DFT results

| Crystal | Symmetry | Case | Functional | Remark | Result | experiment |
|---|---|---|---|---|---|---|
| MgTe2Zn | P3m1, #156 | - | HSE06@PBE | - | calculated lowest direct band-gap energy E_dir 2.142 eV | - |
| beta-TaNO | P21/c | (001) surface, 5.2 Å film | PBE0@PBE | - | calculated bandgap energy 3.81 eV | bulk TaNO (P21/c): band gap 2.25 eV (powder, optical) |
| Cd2HgS2Te | P3m1 | (11-20) surface, 6.4 Å film | PBEsol | - | surface formation energy 0.28 J/m^2 | - |
| IrPd | R-3m, #166 | (10-11) slab, 9.5 Å thick film | PBE | - | surface formation energy 1.90 J/m^2 | - |
| NbP2Ta | P-6m2, #187 | - | r2SCAN | - | avg. Fermi velocity v_F 4.078 10⁵ m/s | - |
| nickel disilicide (NiSi2) | Fm-3m, #225 | (111) slab, 15.6 Å thick film | r2SCAN | - | work function φ 4.69 eV | NiSi2 (Fm-3m): work function 5.03 eV |
| B2 RuTi | - | Va_Ru^0 center, 32-site supercell, μ_Ti at the Ti-rich limit | r2SCAN | doubtful: it includes the strain energy of another functional's geometry | defect formation energy 1.35 eV | - |
| Al2GaInO6 | R3, #146 | In_Ga^0 center, 40 atoms per supercell, pure elements as reference | PBEsol | - | defect formation energy 0.98 eV | - |